Simulation summary

## InGa2P2As [Imm2], +2.4% uniaxial strain along [100]
GFN1-xTB (tight binding) results
volume: 24.0 Å³ per atom

## MnHfNb2O8 [P2]
PBE+U results
largest spin moment on one atom: 4.600 μB

## O5WZr [Pm, no. 6], +1% biaxial strain in the (001) plane
rev-vdW-DF2 results
hole mass (harmonic mean over directions): 1.893 m_e
energy relative to the unstrained cell: 2.524 meV/atom
mean in-plane stress, positive in tension: 2.950 GPa

## magnesite (MgCO3) [R-3c]
optB88-vdW results
volume: 9.5 Å³ per atom
expt.: volume = 9.29 Å³/atom (diffraction)

## ordered Ge0.5Si0.5O2 [P-42_1m, no. 113]
DFT-PBE results
hole mass (harmonic mean over directions): 1.382 m_e

## CaMg4Yb [P-6m2, no. 187]
PET-OMat-S (machine-learned potential) results
energy of formation: -0.05 eV per atom

## CaO6Sn2Sr [Fm-3m, no. 225], at 2.5 GPa
PBE+D3 results
hole mass (harmonic mean over directions): 1.035 m_e

## rock-salt SrS [Fm-3m], +1% uniaxial strain along [001]
LAK results
hole mass (harmonic mean over directions): 0.608 m_e
energy relative to the unstrained cell: 0.812 meV/atom
uniaxial stress, positive in tension: 1.097 GPa

## S4Se4V3W [P-6m2, no. 187]
PBE+D3(BJ) results
calculated band gap: 0.00 eV

## indium(II) telluride (InTe) [P6_3/mmc, no. 194], on the lattice of InSe
MACE-MPA-0+D3(BJ) (machine-learned potential) results
lowest optical phonon at the zone centre (negative if imaginary): 19.50 cm⁻¹

## Co3NiSi8 [Pm-3m]
vdW-DF-C09 results
density of states within about 0.4 eV of the Fermi level: 0.296 states/eV per atom

## CoNi3 [Cmmm], +2% biaxial strain in the (001) plane
MEAM (force field) results
energy relative to the unstrained cell: 9.926 meV/atom
mean in-plane stress, positive in tension: 7.066 GPa

## beta-quartz silicon(IV) oxide, at 4 GPa
DFT-PBE results
remark: doubtful
hole mass (harmonic mean over directions): 3.060 m_e

## CoNiCu [Fmm2]
DFT-r2SCAN results
net moment: 0.86 μB per atom

## MoSe2Te2W [P3m1, no. 156], -1% biaxial strain in the (0001) plane
rev-vdW-DF2 results
hole mass (harmonic mean over directions): 1.387 m_e
energy relative to the unstrained cell: 2.718 meV/atom
mean in-plane stress, positive in tension: -1.870 GPa

## LiCH3O3 [Pna2_1, no. 33], -0.5% biaxial strain in the (001) plane
PBEsol+D3 results
calculated band gap: 5.17 eV

## yttrium oxytelluride (Y2O2Te) [I4/mmm, no. 139]
DFT-PBEsol results
calculated smallest direct gap: 2.221 eV

## ordered Hf0.5Zr0.5O2 [C2/m, no. 12], -0.5% biaxial strain in the (010) plane
MACE-MPA-0 (machine-learned potential) results
volume: 11.1 Å³ per atom

## CNZr2 [R-3m, no. 166], +3% biaxial strain in the (0001) plane
DFT (LDA) results
density of states within about 0.2 eV of the Fermi level: 0.267 states/eV per atom
mean Fermi velocity: 7.780 10⁵ m/s

## O4Sn3Zn [P4mm, no. 99]
DFT (LDA) results
remark: doubtful: it includes the strain energy of another functional's geometry
energy of formation: -1.42 eV per atom

## ordered PtIn1.5Al0.5 [Cmmm, no. 65], -3% biaxial strain in the (001) plane
PET-MAD-S 1.6 (machine-learned potential) results
energy relative to the unstrained cell: 15.23 meV/atom
mean in-plane stress, positive in tension: -4.350 GPa

## ordered Ge0.75Si0.25 [P3m1, no. 156], -1.5% uniaxial strain along [0001], other dimensions held
DFT (LDA) results
lowest optical phonon at the zone centre (negative if imaginary): 53.29 cm⁻¹

## RbCr3F10 [Pmma]
DFT-r2SCAN results
net moment: 0.00 μB per atom

## Sc4AlGaN6 [P4/nmm]
DFT-PBEsol results
calculated smallest direct gap: 0.191 eV